Calculated properties

Formula & Space group & System & Theory & Cell volume per atom [Å³/atom] & expt. \\
\hline
double perovskite La$_{2}$MgGeO$_{6}$ & - & at 20 GPa & PBEsol & 10.5 & - \\
L12 Rh$_{3}$Ta & - & -2.4% uniaxial strain along [001] & PBEsol & 14.1 & unstrained Rh3Ta (Pm-3m): volume = 14.38 Å³/atom (diffraction) \\
Mg2CoSn & P63/mmc & -1% uniaxial strain along [11-20] & r2SCAN & 18.0 & - \\
L12 PtNi3 & Pm-3m & +1.5% biaxial strain in the (001) plane & HSE06 & 12.8 & - \\